Simulation summary

Ag3InSnBi (R3) / GGA-PBEsol / V/N: 21.8 Å^3/atom
ScBiSbInO6 (R3), at 4 GPa / GLLB-SC / calculated bandgap: 4.77 eV
intermetallic TiAl2 (Cmmm) / rMS-RPBEl / average DOS within approximately ±0.2 eV of the Fermi level: 0.421 states/eV per atom
strontium europium platinum germanide (SrEuPt2Ge6) (Amm2) / GGA-PBEsol / longitudinal wave velocity of the polycrystalline aggregate: 4.021 km s⁻¹ / transverse sound velocity vt of the polycrystalline aggregate: 2.051 km s⁻¹ / elastic-constant Debye temperature TD: 252.4 K
intermetallic HfRu2Ga (P4/mmm) / PET-OMat-S (machine-learned potential) (remark: without LO-TO splitting) / maximum zone-center phonon frequency (no LO-TO splitting): 222 cm⁻¹
NaCaSeCl (R3m) / GGA-PBEsol (remark: doubtful) / hole conductivity effective mass (directional harmonic mean): 0.911 m₀
Ga4SiO8 (C2/m), +4.5% biaxial strain in the (001) plane / PET-OMAD-S (machine-learned potential) / E(ε) − E(0): 41.01 meV atom⁻¹ / average of the two in-plane principal stresses (tension taken as positive): 13.42 GPa
ordered SnS0.2Se0.4Te0.4 (R3m) / r²SCAN / softest optical mode frequency at q = 0 (negative if unstable): 26.09 cm⁻¹
hexagonal close-packed Al, +1.6% uniaxial strain along [0001], other dimensions held / GW (G0W0@PBEsol) (remark: doubtful: the k-mesh, or the interpolation on it, may be too coarse) / average DOS within approximately ±0.2 eV of the Fermi level: 0.419 states/eV per atom
nickel zinc silicide (Ni3Zn3Si) (R-3m) / r²SCAN / formation energy per atom: -0.24 eV/atom
Si2Se3O (C2) / DD-PBE0 / calculated bandgap: 3.79 eV
Rb2HfIBr5 (I4mm) / MS1 / V/N: 38.2 Å^3/atom
ordered In0.25Al0.75P0.5Sb0.5 (Cmm2) / mBJ / effective mass of electrons: 0.24 m₀
ordered Ag2ZnSiSe1.5S2.5 (P1) / r²SCAN / longitudinal wave velocity of the polycrystalline aggregate: 4.289 km s⁻¹ / transverse sound velocity vt of the polycrystalline aggregate: 2.011 km s⁻¹ / elastic-constant Debye temperature TD: 240.3 K
Mg2ZrO4 (Pbam) / HSE / calculated minimum direct band gap: 5.494 eV
CuAsS (Pnma), on the lattice of AgAsS / GGA-PBEsol / average nearest-neighbor distance: 2.333 Å / average Cu-site bond length (4 nearest neighbors): 2.477 Å
Na2YAuI5Br (P1) / PET-OMat-S (machine-learned potential) / V/N: 39.4 Å^3/atom
Si2C (I-4m2) / r²SCAN+rVV10 / average DOS within approximately ±0.2 eV of the Fermi level: 0.116 states/eV per atom
intermetallic Ir2Ni (P-3m1), +1% uniaxial strain along [11-20] / HSE / average DOS within approximately ±0.2 eV of the Fermi level: 0.513 states/eV per atom / DOS spin polarization near EF: 9.63 % / maximum site-projected spin moment: 1.262 μB / E(ε) − E(0): 1.962 meV atom⁻¹ / uniaxial normal stress (compression negative): 4.638 GPa
wurtzite-derived MgGeN2 / r²SCAN / softest optical mode frequency at q = 0 (negative if unstable): 167.3 cm⁻¹ / mean high-frequency relative permittivity: 4.641 / static refractive index n(0) averaged over directions: 2.154
Mg2SSe (R-3m), -2% biaxial strain in the (0001) plane / MACE-MPA-0 (machine-learned potential) / E(ε) − E(0): 7.504 meV atom⁻¹ / average of the two in-plane principal stresses (tension taken as positive): -3.252 GPa
niobium vanadium fluoride (NbVF6) (I4/mmm), +1% uniaxial strain along [110] / GGA-PBEsol / magnetization M: 0.00 μB/atom
silver manganese aluminum telluride (AgMnAlTe3) (Cm) / PET-OMat-S+D3(BJ) (machine-learned potential) (remark: not the ground state; without LO-TO splitting) / maximum zone-center phonon frequency (no LO-TO splitting): 325 cm⁻¹
intermetallic PdAu2Sn4 (R-3m) / HSE / average DOS within approximately ±0.2 eV of the Fermi level: 0.365 states/eV per atom
cadmium phosphide (CdP4) (P21/c) / HISS / calculated minimum direct band gap: 1.460 eV; vs experiment: band gap = 0.91 eV
In2Al3GaAs4P2 (Cm), at 2 GPa / DFT-LDA / V/N: 22.6 Å^3/atom
SrMgZn2Ge2 (P-3m1), -0.8% biaxial strain in the (0001) plane / r²SCAN / out-of-plane strain ε⊥ for the (0001) orientation: 0.641 %
intermetallic Ti5Zr (P-62m) / GGA-PBEsol / average DOS within approximately ±0.2 eV of the Fermi level: 1.135 states/eV per atom
Cd3SnSe4 (I-42m), +2% uniaxial strain along [100] / DFT-LDA / calculated minimum direct band gap: 1.421 eV
intermetallic Ti2CoAl3 (R-3m), at 2 GPa / r²SCAN / softest optical mode frequency at q = 0 (negative if unstable): 119.5 cm⁻¹
InGa2AsSb2 (P3m1), -3% biaxial strain in the (10-10) plane / HISS / V/N: 27.2 Å^3/atom
intermetallic RuSn (Pm-3m) / GGA-PBEsol / V/N: 16.3 Å^3/atom